DFT results

[DFT (PBEsol)] A15 Nb3Pt, at 4 GPa: average volume per atom = 16.6 Å3/atom [experimental value: Nb3Pt (Pm-3n) at ambient pressure: volume 17.13 Å³/atom (diffraction)]
[DFT-LDA] tetragonal CoNiSi4 (P4/mmm, tetragonal), at 1.5 GPa: average volume per atom = 12.2 Å3/atom
[PET-OMat-S (machine-learned potential)] cubic YF3 (Pm-3m, cubic), started as Pm-3m: average volume per atom = 20.9 Å3/atom [experimental value: YF3 (Pnma): volume 11.95 Å³/atom (diffraction)]
[PET-MAD-S 1.6 (machine-learned potential)] monoclinic HfZr2Nb2N5 (Cm, monoclinic): average volume per atom = 11.6 Å3/atom
[r2SCAN meta-GGA] trigonal ordered Cd0.5Zn0.5O (P3m1, trigonal): average volume per atom = 14.1 Å3/atom
[DFT (PBE)] orthorhombic DyCoGe (Pnma, orthorhombic): average volume per atom = 17.5 Å3/atom
[WC] SnSiO4 (Cmmm): average volume per atom = 10.1 Å3/atom
[PET-OMat-S (machine-learned potential)] hexagonal PdMnSi (P-62m, hexagonal): average volume per atom = 13.6 Å3/atom
[DFT (PBEsol)] GeHf3O8 (R3m) (remark: doubtful): average volume per atom = 27.3 Å3/atom
[SevenNet-l3i5 (machine-learned potential)] tetragonal SrAl2SnO6 (P4/mmm, tetragonal): average volume per atom = 10.7 Å3/atom
[DFT (PBEsol)] ε-TaN (P-62m, hexagonal), -3% biaxial strain in the (0001) plane: average volume per atom = 10.8 Å3/atom [experimental value: unstrained TaN (P-62m): volume 11.34 Å³/atom (diffraction)]
[rev-vdW-DF2] TiWCN (R3m): average volume per atom = 10.1 Å3/atom
[PBE+D3(BJ)] rhombohedral YBiTe3 (R3m, rhombohedral): average volume per atom = 33.2 Å3/atom
[MACE-MPA-0 (machine-learned potential)] FeCoB (Fmmm), +0.8% biaxial strain in the (100) plane: average volume per atom = 9.0 Å3/atom
[MACE-MPA-0 (machine-learned potential)] tetragonal Ba3Zr2S4Te3 (I4mm, tetragonal): average volume per atom = 32.3 Å3/atom
[GFN1-xTB (tight binding)] Ga5As4Sb (Cm), +1.5% uniaxial strain along [010]: average volume per atom = 25.2 Å3/atom
[EAM (force field)] tetragonal TiTaCo6 (P4/mmm, tetragonal), +4.5% biaxial strain in the (100) plane: average volume per atom = 12.8 Å3/atom
[rev-vdW-DF2] trigonal Pb2CGe (P3m1, trigonal): average volume per atom = 26.6 Å3/atom
[PET-MAD-S 1.6 (machine-learned potential)] rhombohedral NaNbN2 (R-3m, rhombohedral): average volume per atom = 11.9 Å3/atom
[DFT-LDA] hexagonal TaGeC2 (P6_3mc, hexagonal): average volume per atom = 12.8 Å3/atom
[PET-OMAD-S (machine-learned potential)] tetragonal In2AlAsSb2 (I-4m2, tetragonal): average volume per atom = 30.5 Å3/atom
[PET-OMAD-S (machine-learned potential)] LuOH (Fddd), at 9 GPa: average volume per atom = 11.9 Å3/atom
[r2SCAN meta-GGA] tetragonal Pb2ZrNbO6 (P4/mmm, tetragonal), +1% biaxial strain in the (001) plane: average volume per atom = 14.1 Å3/atom
[DFT (PBE)] cubic SrPbZrTiO6 (F-43m, cubic): average volume per atom = 13.4 Å3/atom
[PET-OMat-S (machine-learned potential)] orthorhombic ordered TiSi0.5Sn0.5 (Pmmm, orthorhombic): average volume per atom = 17.3 Å3/atom
[PET-MAD-S 1.6 (machine-learned potential)] AlBP2 (R3m): average volume per atom = 15.9 Å3/atom
[MACE-MPA-0 (machine-learned potential)] monoclinic Mg10GeBi (C2, monoclinic), at 3 GPa: average volume per atom = 21.5 Å3/atom
[MACE-MPA-0 (machine-learned potential)] orthorhombic TaNbMo2Ni12 (Pmm2, orthorhombic), -0.75% biaxial strain in the (001) plane: average volume per atom = 12.1 Å3/atom
[MACE-MPA-0 (machine-learned potential)] Ga3N2As (Imm2): average volume per atom = 15.0 Å3/atom
[rigid-ion Morse (force field)] SnSi3O8 (C2): average volume per atom = 14.8 Å3/atom
[GFN1-xTB (tight binding)] tetragonal GeSi5 (I-4m2, tetragonal): average volume per atom = 22.3 Å3/atom
[PBE+D3(BJ)] hexagonal MoSSe (P6_3mc, hexagonal), +0.8% biaxial strain in the (0001) plane: average volume per atom = 18.6 Å3/atom